Simulation summary

Within DFT (r2SCAN), ZnSnBi2 (I-42d) is found to have a formation enthalpy of 0.04 eV/atom. Within HSE06+D3, AlAsO3 (Pnma) is found to have a formation enthalpy of -1.99 eV/atom. As measured, Co2TiSi (Fm-3m) has a formation enthalpy of -245 kJ/mol (give or take 0.018, at 298 K, by direct synthesis calorimetry). Within DFT (r2SCAN), L21 Co2TiSi is found to have a formation enthalpy of -0.69 eV/atom. Zr6C5 (C2/m) was studied in DFT (r2SCAN), where its formation enthalpy equals -0.97 eV/atom. Within DFT (r2SCAN), LaCu9Zn2 (I4_1/amd) is found to have a formation enthalpy of -0.12 eV/atom. Within DFT (r2SCAN), Cs2TiAs2O8 (Pnma) is found to have a formation enthalpy of -2.06 eV/atom. Within DFT (PBEsol), CoNi7Si8 (P-1) is found to have a formation enthalpy of -0.60 eV/atom. Within HSE06+D3, Tl2SnCl4F2 (C2/m) is found to have a formation enthalpy of -1.61 eV/atom. Within r²SCAN+rVV10, Sc3SbN2 (P6_3/mmc) is found to have a formation enthalpy of -1.73 eV/atom. Within HSE06+D3, CdIn2GeN4 (I-42m) is found to have a formation enthalpy of -0.04 eV/atom. NbAl (Cmmm) was studied in DFT (r2SCAN), where its formation enthalpy equals -0.35 eV/atom. Within DFT (r2SCAN), La23PdAl72 (P-6m2) is found to have a formation enthalpy of -0.44 eV/atom. ThZrRe4 (P-3m1) (no spin) was studied in DFT (r2SCAN), where its formation enthalpy equals -0.23 eV/atom. Cu8Ga7RuO16 (P1) was studied in DFT (r2SCAN), where its formation enthalpy equals -1.22 eV/atom. Within DFT (PBEsol), LaNiBiO (P4/nmm) is found to have a formation enthalpy of -1.61 eV/atom. ScGe (Cmcm) was studied in DFT (r2SCAN), where its formation enthalpy equals -0.90 eV/atom.